At the DFT (PBE) level, the (010) surface of TiSi [Cmmm] (6.1 Å film) shows a workfunction of 3.64 eV.
According to DFT-LDA, a two-dimensional (2D) nanosheet of rhombohedral graphite (carbon) (number of layers: 1) (remark: doubtful) has a workfunction of 4.55 eV. When C (graphene, P63/mmc) is measured, the work function is 4.5 eV (monolayer, UPS).
At the DFT (PBEsol) level, the (0 0 1) B20-type rhodium germanide surface (12.1 Å thick) shows a workfunction of 4.59 eV.
According to PBE+D3(BJ), a sheet of TiSnSe4 [C2/m] (1 layer) has a workfunction of 5.63 eV.
At the DFT (PBE) level, a film, in (110) orientation, of TaNi2 (roughly 11 Å in thickness, outermost Ni sites occupied by Ti) shows a workfunction of 4.43 eV.
At the DFT (PBE) level, a (001) film of Co2GaAs (about 9 Å thick (on the ordered crystal's own axes), with Pt for the outermost Co) (remark: doubtful) shows a workfunction of 4.81 eV.
At the DFT-LDA level, the (1 0 0) rutile vanadium dioxide surface (9.1 Å thick) (remark: doubtful) shows a workfunction of 6.07 eV. In experiments on VO2 (P21/c), the work function is 4.81 eV.
At the r2SCAN meta-GGA level, the (1 0 0) D023 zirconium trialuminide surface [I4/mmm] (4.0 Å thick) shows a workfunction of 4.00 eV. Experiment gives ZrAl3 (phase not stated) a work function of 3.31 eV (1400 K, approximate).